Simulation summary

r²SCAN+rVV10 predicts that TaNaTe₂ (P6₃/mmc) (temperature: 300) has a lattice thermal conductivity along c at 300 K by the Boltzmann equation in r2SCAN of 2.14 W/(m K).

r2SCAN predicts that GeWO₄ (P2₁/c) (temperature: 300) has a lattice thermal conductivity along c at 300 K by the Boltzmann equation in r2SCAN of 4.39 W/(m K).

r2SCAN predicts that RuAl₃O₆ (C2) (temperature: 300) has a lattice thermal conductivity along c at 300 K by the Boltzmann equation in r2SCAN of 16.84 W/(m K).

r2SCAN gives Sn₄Au₄Zr₃ (I4̄2m) (temperature: 300) a lattice thermal conductivity along c at 300 K by the Boltzmann equation in r2SCAN of 6.16 W/(m K).

r2SCAN gives potassium tantalum oxide (Pm3̄m) (temperature: 300) a lattice thermal conductivity along c at 300 K by the Boltzmann equation in r2SCAN of 9.43 W/(m K). Measurements on it find a thermal conductivity of 13.1 W/(m K) (300 K).